Calculated properties

- diindium pentatelluride (In2Te5) in #87: DFT (r2SCAN) Debye temperature from elastic constants 156.0 K
- L12 MnPt3 in Pm-3m, +2% biaxial strain in the (111) plane: PBEsol+DMFT highest long-lived on-site d-electron moment in the paramagnetic (PM) phase 4.002 μ_B, largest instantaneous d-shell magnetic moment 4.103 μ_B
- Rb3Li2I5 in #71: r²SCAN+D3(BJ)-ATM computed E_gap 4.30 eV
- Pt2B in Fm-3m: hybrid DFT (HSE06) (remark: doubtful: it includes the strain energy of another functional's geometry) relative total energy (Pnnm phase taken as zero) 70.16 meV per atom
- Hf3TaO in Pm-3m, +3% uniaxial strain along [110]: DFT (PBEsol) softest optical mode frequency at q = 0 (negative if unstable) 105.8 cm⁻¹
- MoRu3 in Pmm2: PET-OMAD-S (machine-learned potential) ΔEf -0.03 eV/atom
- gallium orthotantalate (GaTaO4) in #216: TM mean atomic volume 25.4 Å^3/atom
- lead monoselenide (PbSe) in #129: r²SCAN+rVV10 mean atomic volume 28.4 Å^3/atom; vs measured: PbSe (Fm-3m): volume 28.45 Å³/atom (120 K, diffraction)
- Sc4GaB3O12 in #2: MACE-MPA-0 (machine-learned potential) (remark: without LO-TO splitting) highest optical phonon frequency at Γ 1872 cm⁻¹
- TaAl2W6Ti3 in Imm2: DFT (PBEsol) ΔEf -0.05 eV/atom
- CGe2Si5 in P3m1: MS1 density of states within about 0.2 eV of the Fermi energy 0.048 states/eV per atom
- dimagnesium silicate (Mg2SiO4) in #164, (0001)-plane biaxial strain: +1%: GW (G0W0 from r²SCAN) computed minimum direct energy gap 7.747 eV; vs measured: unstrained Mg2SiO4 (forsterite, Pnma): band gap 8.7 eV (300 K, normal-incidence specular reflectance)